Simulation summary

Task: estimate the rigid-ion Morse (force field) result for tetragonal dimagnesium silicate (Mg<sub>2</sub>SiO<sub>4</sub>) (I4/mmm) (external pressure of 10 GPa).
Answer: volume 9.1 Å³ per atom
Experimentally, Mg2SiO4 (Pnma) at ambient pressure has a volume of 10.37 Å³/atom (diffraction).

Q: What does GGA-PBE give for manganese metatitanate-II (remark: not the ground state)?
A: The volume is 10.9 Å³ per atom.
As measured, MnTiO3 (R-3) has a volume of 10.89 Å³/atom (diffraction).

Q: What does MACE-MPA-0 (machine-learned potential) give for tetragonal Nb<sub>2</sub>SnPbO<sub>6</sub> (P4/mmm) (+0.8% biaxial strain parallel to (100))?
A: The volume is 14.1 Å³ per atom.

Task: estimate the GGA-PBE result for 19H-SiC (P3m1) (+2.4% biaxial strain in the (0001) plane).
Answer: volume 11.0 Å³ per atom
Experimentally, unstrained SiC (P3m1) has a volume of 10.34 Å³/atom (diffraction).